Computed values

compound; symmetry; system; theory; result; observed
B1 BrNa; -; -; B3LYP; unit-cell edge length a 6.054 Å; a = 5.95 Å (rock salt, X-ray diffraction)
NiPS3; C2/m; -; r2SCAN; cohesive energy 3.79 eV atom⁻¹; -
Mn3O4; I4_1/amd; -; r2SCANh; K0 148 GPa; bulk modulus = 137.4 GPa
orthorhombic PdSe2; Pbca; on the r2SCAN+rVV10 structure; HSE06; calculated band gap 0.56 eV; band gap = 0.4 eV (powder, resistivity)
B4Li2O7; I4_1cd; -; PBE; "unit-cell edge length a 9.561 Å; c 10.897 Å"; a = 9.47 Å
monoclinic GeP; -; -; r2SCAN+D3; ΔHf -0.02 eV atom⁻¹; formation enthalpy = -21 kJ/mol (298.15 K)
CuInTe2; I-42d; -; LDA; atomic volume 28.6 Å^3/atom; volume = 29.33 Å³/atom (diffraction)
LuCo3B2; P6/mmm; -; optB86b-vdW; ΔHf -0.56 eV atom⁻¹; -